Mg₃P₂ (space group Pn3̄m, #224), biaxial ε∥ = -0.75%, (111) plane / PBE / lowest q = 0 optical phonon frequency ν_opt (minus sign if imaginary): -33.66 1/cm
CInTi₂ (space group P6₃/mmc, #194), under uniaxial strain of +1.5% in the [112̄0] direction / PBEsol / c: 13.99 Å / ρ: 6.239 g/cm³ / average nearest-neighbor distance: 2.326 Å / shortest Ti–X distance (X in the first shell): 2.102 Å / distance from titanium to the furthest atom in its first coordination sphere: 2.120 Å / mean transverse strain ε_trans: -0.283 % [observed: unstrained CInTi2 (P63/mmc): a = 3.134, c = 14.077 Å (polycrystal, X-ray diffraction), density = 6.2 g/cm³ (theoretical density from lattice parameters)]
Ge₃Si (space group P3m1, #156), biaxial ε∥ = -1.2%, (0001) plane / MACE-MPA-0 (machine-learned potential) / lowest q = 0 optical phonon frequency ν_opt (minus sign if imaginary): 60.56 1/cm
AlGaInS₆Sc (space group R3, #146), biaxial ε∥ = -0.5%, (112̄0) plane / PET-OMAD-S+D3(BJ) (machine-learned potential) / average volume per atom: 19 Å³ per atom